Computed values

Te4S (C2), temperature: 300 by r2SCAN+rVV10 -> r2SCAN-BTE phonon thermal conductivity at 300 K, maximised over all directions 1.15 W m-1 K-1, directionally averaged lattice thermal conductivity κl at 300 K for a monoisotopic composition (Peierls–Boltzmann equation, r2SCAN) 0.82 W m-1 K-1, Γ_4ph/Γ_total of heat-carrying phonons at 300 K (r2SCAN, BTE) 8.9 %, phonon mean-free-path at a normalised accumulated thermal conductivity of 0.5 at 300 K (Peierls–Boltzmann equation, r²SCAN) 16.9 nm, aa component of the lattice thermal conductivity tensor at 300 K (BTE with r2SCAN force constants) 0.96 W m-1 K-1, BTE-calculated b-direction phonon thermal conductivity κph at 300 K in r2SCAN 0.68 W m-1 K-1
rhombohedral copper gold niobium selenide Cu₃Au₃Nb₂Se₈ (R3m, rhombohedral), temperature: 300 by r2SCAN meta-GGA -> r2SCAN-BTE phonon thermal conductivity at 300 K, maximised over all directions 0.67 W m-1 K-1, directionally averaged lattice thermal conductivity κl at 300 K for a monoisotopic composition (Peierls–Boltzmann equation, r2SCAN) 0.58 W m-1 K-1, Γ_4ph/Γ_total of heat-carrying phonons at 300 K (r2SCAN, BTE) 32.0 %, phonon mean-free-path at a normalised accumulated thermal conductivity of 0.5 at 300 K (Peierls–Boltzmann equation, r²SCAN) 17.8 nm, aa component of the lattice thermal conductivity tensor at 300 K (BTE with r2SCAN force constants) 0.53 W m-1 K-1, BTE-calculated b-direction phonon thermal conductivity κph at 300 K in r2SCAN 0.53 W m-1 K-1
rhombohedral magnesium vanadium sulfide MgVS₂ (R3̄m, rhombohedral), temperature: 300 by r2SCAN+rVV10 (remark: without scattering by spins) -> r2SCAN-BTE phonon thermal conductivity at 300 K, maximised over all directions 12.40 W m-1 K-1, directionally averaged lattice thermal conductivity κl at 300 K for a monoisotopic composition (Peierls–Boltzmann equation, r2SCAN) 12.67 W m-1 K-1, aa component of the lattice thermal conductivity tensor at 300 K (BTE with r2SCAN force constants) 12.40 W m-1 K-1, BTE-calculated b-direction phonon thermal conductivity κph at 300 K in r2SCAN 12.40 W m-1 K-1, κph ∥ c (300 K, BTE, r2SCAN) 12.24 W m-1 K-1
orthorhombic ordered Ge₀.₁₂₅Si₀.₈₇₅O₂ (Cmmm, orthorhombic), temperature: 300 by r2SCAN meta-GGA -> r2SCAN-BTE phonon thermal conductivity at 300 K, maximised over all directions 77.00 W m-1 K-1, directionally averaged lattice thermal conductivity κl at 300 K for a monoisotopic composition (Peierls–Boltzmann equation, r2SCAN) 50.04 W m-1 K-1, Γ_4ph/Γ_total of heat-carrying phonons at 300 K (r2SCAN, BTE) 2.1 %, phonon mean-free-path at a normalised accumulated thermal conductivity of 0.5 at 300 K (Peierls–Boltzmann equation, r²SCAN) 86.5 nm, aa component of the lattice thermal conductivity tensor at 300 K (BTE with r2SCAN force constants) 33.77 W m-1 K-1, BTE-calculated b-direction phonon thermal conductivity κph at 300 K in r2SCAN 35.78 W m-1 K-1
orthorhombic AlGe₂Si₂As (Pmn2₁, orthorhombic) by r2SCAN+rVV10 -> r2SCAN-BTE phonon thermal conductivity at 300 K, maximised over all directions 54.98 W m-1 K-1, gain in phonon thermal conductivity at 300 K on removing isotope scattering (r2SCAN with a dispersion correction) 8.3 %
trigonal BiCo₂Ta₂KSb₂ (P3m1, trigonal), temperature: 300 by r2SCAN meta-GGA -> r2SCAN-BTE phonon thermal conductivity at 300 K, maximised over all directions 5.88 W m-1 K-1, directionally averaged lattice thermal conductivity κl at 300 K for a monoisotopic composition (Peierls–Boltzmann equation, r2SCAN) 4.40 W m-1 K-1, Γ_4ph/Γ_total of heat-carrying phonons at 300 K (r2SCAN, BTE) 7.0 %, phonon mean-free-path at a normalised accumulated thermal conductivity of 0.5 at 300 K (Peierls–Boltzmann equation, r²SCAN) 25.5 nm, aa component of the lattice thermal conductivity tensor at 300 K (BTE with r2SCAN force constants) 5.88 W m-1 K-1, BTE-calculated b-direction phonon thermal conductivity κph at 300 K in r2SCAN 5.88 W m-1 K-1
zinc-blende CdS (F-43m), temperature: 300 by r2SCAN+rVV10 -> r2SCAN-BTE phonon thermal conductivity at 300 K, maximised over all directions 12.75 W m-1 K-1, directionally averaged lattice thermal conductivity κl at 300 K for a monoisotopic composition (Peierls–Boltzmann equation, r2SCAN) 13.42 W m-1 K-1, 4-phonon to total scattering rate ratio τ_4ph⁻¹/τ_tot⁻¹ for heat-carrying modes at 300 K (r2SCAN with dispersion correction) 35 %, phonon mean-free-path at a normalised accumulated thermal conductivity of 0.5 at 300 K (Peierls–Boltzmann equation, r²SCAN) 136.1 nm, aa component of the lattice thermal conductivity tensor at 300 K (BTE with r2SCAN force constants) 12.75 W m-1 K-1, BTE-calculated b-direction phonon thermal conductivity κph at 300 K in r2SCAN 12.75 W m-1 K-1 [expt.: CdS (greenockite, P63mc): thermal conductivity = 14 W/(m K) (in the basal plane)]
hexagonal ordered In₀.₂₅Ga₀.₇₅N (P6₃mc, hexagonal), temperature: 300 by r2SCAN meta-GGA -> r2SCAN-BTE phonon thermal conductivity at 300 K, maximised over all directions 88.00 W m-1 K-1, directionally averaged lattice thermal conductivity κl at 300 K for a monoisotopic composition (Peierls–Boltzmann equation, r2SCAN) 86.49 W m-1 K-1, Γ_4ph/Γ_total of heat-carrying phonons at 300 K (r2SCAN, BTE) 4.3 %, phonon mean-free-path at a normalised accumulated thermal conductivity of 0.5 at 300 K (Peierls–Boltzmann equation, r²SCAN) 367.2 nm, aa component of the lattice thermal conductivity tensor at 300 K (BTE with r2SCAN force constants) 74.61 W m-1 K-1, BTE-calculated b-direction phonon thermal conductivity κph at 300 K in r2SCAN 74.61 W m-1 K-1 [expt.: In0.25Ga0.75N (alloy, P63mc): thermal conductivity = 2.8 W/(m K) (film, 608 nm, 295 K, time-domain thermoreflectance)]
γ-lithium aluminum oxide by r2SCAN meta-GGA -> r2SCAN-BTE phonon thermal conductivity at 300 K, maximised over all directions 21.31 W m-1 K-1
rhombohedral Cd₃Hg₃RbGeAs₃S₁₂ (R3, rhombohedral), temperature: 300 by r2SCAN+rVV10 -> r2SCAN-BTE phonon thermal conductivity at 300 K, maximised over all directions 0.42 W m-1 K-1, directionally averaged lattice thermal conductivity κl at 300 K for a monoisotopic composition (Peierls–Boltzmann equation, r2SCAN) 0.37 W m-1 K-1, Γ_4ph/Γ_total of heat-carrying phonons at 300 K (r2SCAN, BTE) 25.5 %, phonon mean-free-path at a normalised accumulated thermal conductivity of 0.5 at 300 K (Peierls–Boltzmann equation, r²SCAN) 6.8 nm, aa component of the lattice thermal conductivity tensor at 300 K (BTE with r2SCAN force constants) 0.34 W m-1 K-1, BTE-calculated b-direction phonon thermal conductivity κph at 300 K in r2SCAN 0.34 W m-1 K-1
ScGa2O4 (C2/m), temperature: 300 by r2SCAN meta-GGA -> r2SCAN-BTE phonon thermal conductivity at 300 K, maximised over all directions 35.05 W m-1 K-1, directionally averaged lattice thermal conductivity κl at 300 K for a monoisotopic composition (Peierls–Boltzmann equation, r2SCAN) 19.40 W m-1 K-1, Γ_4ph/Γ_total of heat-carrying phonons at 300 K (r2SCAN, BTE) 4.1 %, phonon mean-free-path at a normalised accumulated thermal conductivity of 0.5 at 300 K (Peierls–Boltzmann equation, r²SCAN) 110.1 nm, aa component of the lattice thermal conductivity tensor at 300 K (BTE with r2SCAN force constants) 10.30 W m-1 K-1, BTE-calculated b-direction phonon thermal conductivity κph at 300 K in r2SCAN 35.05 W m-1 K-1
orthorhombic BeMg₂TeSe₂ (Imm2, orthorhombic), temperature: 300 by r2SCAN+rVV10 -> r2SCAN-BTE phonon thermal conductivity at 300 K, maximised over all directions 20.46 W m-1 K-1, directionally averaged lattice thermal conductivity κl at 300 K for a monoisotopic composition (Peierls–Boltzmann equation, r2SCAN) 18.22 W m-1 K-1, Γ_4ph/Γ_total of heat-carrying phonons at 300 K (r2SCAN, BTE) 11.1 %, phonon mean-free-path at a normalised accumulated thermal conductivity of 0.5 at 300 K (Peierls–Boltzmann equation, r²SCAN) 115.4 nm, aa component of the lattice thermal conductivity tensor at 300 K (BTE with r2SCAN force constants) 20.46 W m-1 K-1, BTE-calculated b-direction phonon thermal conductivity κph at 300 K in r2SCAN 14.58 W m-1 K-1